DFT results

We ran DFT-PBEsol on hexagonal GaSc2PAs2 (P-6m2) and found that its unit cell dimension a is 4.291 Å, its lattice parameter c is 9.260 Å, its theoretical density is 3.828 g/cm3 and its avg. NN distance r_NN is 2.529 Å. When orthorhombic TaWMo intermetallic (Amm2) is calculated with DFT-r2SCAN, the unit cell dimension a is 3.204 Å, the b is 4.530 Å, the lattice parameter c is 13.60 Å, the theoretical density is 15.50 g/cm3 and the avg. NN distance r_NN is 2.758 Å. When orthorhombic V2CdAs2O10 (Fdd2) is calculated with PBE+U, the unit cell dimension a is 11.72 Å, the b is 17.09 Å and the lattice parameter c is 7.459 Å. When Fe (Im-3m) is measured, a = 2.866 Å (bcc, ferrite phase in carbon steel) and the density is 7.86 g/cm³ (bc cubic, 293 K). When bcc iron (Im-3m) is calculated with DFT-PBEsol, the unit cell dimension a is 2.803 Å, the theoretical density is 8.425 g/cm3, the avg. NN distance r_NN is 2.427 Å, the shortest Fe–X distance (X in the first shell) is 2.427 Å and the d_max from Fe to its first coordination shell is 2.427 Å. When monoclinic KSbSe2 (P2/c) (uniaxial strain ε = +1.5% along [001]) is calculated with DFT-PBE, the unit cell dimension a is 6.690 Å, the b is 6.620 Å, the lattice parameter c is 13.74 Å, the theoretical density is 3.795 g/cm3, the avg. NN distance r_NN is 2.775 Å and the shortest Sb–X distance (X in the first shell) is 2.606 Å. We ran DFT-PBEsol on rhombohedral ordered Cd0.2Zn0.8S (R3m) ((0001) in-plane biaxial strain of +2.4%) and found that its unit cell dimension a is 3.935 Å, its lattice parameter c is 46.80 Å, its theoretical density is 4.241 g/cm3, its avg. NN distance r_NN is 2.345 Å, its shortest Cd–X distance (X in the first shell) is 2.482 Å and its d_max from Cd to its first coordination shell is 2.519 Å. When tetragonal KNi4In2 intermetallic (I4/mcm) is calculated with DFT-PBE, the unit cell dimension a is 8.111 Å and the lattice parameter c is 7.705 Å. We ran DFT-PBEsol on monoclinic ordered Ga0.5In1.5O3 (Pm) (uniaxial strain ε = +2% along [100]) and found that its unit cell dimension a is 6.031 Å, its b is 3.367 Å, its lattice parameter c is 6.498 Å, its theoretical density is 6.752 g/cm3, its avg. NN distance r_NN is 2.036 Å and its shortest O–X distance (X in the first shell) is 1.867 Å. Experiment gives GeSb4Te7 (P-3m1) a = 4.21, c = 23.65 Å (hexagonal) and a density of 6.503 g/cm³ (trigonal, calculated from lattice parameters). When hexagonal GeSb4Te7 (P-3m1) is calculated with rev-vdW-DF2, the unit cell dimension a is 4.307 Å, the lattice parameter c is 23.57 Å, the theoretical density is 6.371 g/cm3 and the avg. NN distance r_NN is 3.032 Å. We ran DFT-PBEsol on monoclinic ordered In0.5Ga0.5N (Cm) (uniaxial strain ε = +3% along [001]) and found that its unit cell dimension a is 5.784 Å, its b is 10.01 Å, its lattice parameter c is 5.592 Å, its theoretical density is 6.543 g/cm3, its avg. NN distance r_NN is 2.006 Å and its shortest N–X distance (X in the first shell) is 1.932 Å. We ran DFT-r2SCAN on orthorhombic ZrTa2Si6 (zirconium tantalum silicide) (C222) ((010) in-plane biaxial strain of -2.4%) and found that its unit cell dimension a is 4.752 Å, its b is 8.438 Å, its lattice parameter c is 6.501 Å, its theoretical density is 7.920 g/cm3, its avg. NN distance r_NN is 2.544 Å and its shortest Zr–X distance (X in the first shell) is 2.613 Å. In the lab, CdSO4 (Pmn21) shows a = 6.558, b = 4.698, c = 4.719 Å (diffraction, on the paper's own axes) and a density of 4.691 g/cm³ (orthorhombic). We ran DFT-PBE on alpha-cadmium sulfate and found that its unit cell dimension a is 6.571 Å, its b is 4.870 Å, its lattice parameter c is 4.898 Å, its theoretical density is 4.417 g/cm3 and its avg. NN distance r_NN is 1.624 Å.